First-principles data

| Crystal | Space group | Case | Functional | Remark | Result | experiment |
|---|---|---|---|---|---|---|
| ZrNi2Si2 | I4/mmm | - | LDA | - | density of states within about 0.2 eV of the Fermi level 0.576 states/eV per atom | - |
| Mo2InC | R3m | - | r2SCAN | - | density 9.100 g/cm³; mean distance to the nearest neighbour 2.328 Å; lattice constant a 3.093 Å; lattice constant c 21.06 Å; mean distance from the Mo site to its 3 nearest neighbours 2.119 Å | - |
| NiSe2 | P-3m1 | biaxial ε∥ = -2.4%, (0001) plane | mBEEF | - | density of states within about 0.2 eV of the Fermi level 0.428 states/eV per atom; mean Fermi velocity 4.738 10⁵ m/s | - |
| Sr2HfS4 | Pbam | - | r2SCAN | - | electron effective mass 0.59 m_e | - |
| purple gold (AuAl2) | - | biaxial ε∥ = -1.2%, (001) plane | SevenNet-l3i5 (machine-learned potential) | - | lowest optical phonon at the zone centre (negative if imaginary) 194.2 cm⁻¹ | - |
| B19 TiAu | - | biaxial ε∥ = +0.5%, (001) plane | MS-PBEl | - | magnetic moment 0.55 μB/atom | - |
| rhombohedral Ba2BiSbO6 | - | - | SCAN+rVV10 | - | formation energy -2.32 eV/atom | - |
| MnGeN2 | P63/mmc | at the lattice parameters of CoGeN2 | PBEsol+DMFT | - | computed band gap 0.00 eV | unstrained MnGeN2 (Pna21): band gap 2.5 eV (powder, diffuse reflectance) |
| Co3IrGe4 | Pm | - | r2SCAN | - | density 10.16 g/cm³; mean distance to the nearest neighbour 2.357 Å; lattice constant a 5.460 Å; lattice constant b 3.173 Å; lattice constant c 6.220 Å; β of the conventional cell 90.47 ° | - |
| La2GaAl2Ge | P-6m2 | - | WC | - | volume 23.5 Å³/atom | - |
| KTaO3 | Pm-3m | strained +3.6% in shear between [110] and [001] | r2SCAN | - | energy relative to the unstrained cell 5.537 meV/atom; shear stress 3.881 GPa | - |
| rock-salt CdS | Fm-3m | uniaxial strain ∥ [111]: +1% | PBEsol | - | energy relative to the unstrained cell 0.544 meV/atom; uniaxial stress, positive in tension 0.908 GPa | - |
| W2SiGe | P2/m | at the lattice parameters of Ti2SiGe | PBEsol | - | density of states within about 0.2 eV of the Fermi level 0.807 states/eV per atom; mean Fermi velocity 4.521 10⁵ m/s | - |
| Ni2AgSn2 | P3m1 | - | BLYP | - | density of states within about 0.2 eV of the Fermi level 0.413 states/eV per atom | - |
| Rb2GaF5 | P4/mmm | at the lattice parameters of K2GaF5 | HISS | - | computed band gap 9.40 eV | - |
| SrO2 | Immm | - | r2SCAN+D3(BJ)-ATM | - | formation energy -2.12 eV/atom | SrO2 (I4/mmm): formation enthalpy -153.6 kcal/mol (298 K) |
| HfZr3Pt2N2 | P3m1 | - | HSE06 | doubtful: it includes the strain energy of another functional's geometry | formation energy -1.30 eV/atom | - |
| Ge3Si | P-4m2 | - | HSE06 | - | computed band gap 0.97 eV | - |
| Ga5P2As3 | C2 | - | SevenNet-0 (machine-learned potential) | - | lowest optical phonon at the zone centre (negative if imaginary) 91.70 cm⁻¹ | - |
| Au2ZnSiS4 | I-42m | - | RS-DDH | - | computed smallest direct gap 1.296 eV | - |
| CsRb2MgBr5 | Immm | biaxial ε∥ = +0.75%, (100) plane | LDA | - | computed smallest direct gap 3.621 eV | - |
| Sn3SeS5 | R3 | uniaxial strain ∥ [11-20]: -2.25% | LDA | - | lowest optical phonon at the zone centre (negative if imaginary) 70.39 cm⁻¹ | - |
| VMo2 | P-3m1 | - | optB88-vdW | - | density of states within about 0.2 eV of the Fermi level 0.591 states/eV per atom; mean Fermi velocity 6.179 10⁵ m/s | - |
| LaNiBi2 | P4/nmm | - | rev-vdW-DF2 | - | formation energy -0.59 eV/atom | - |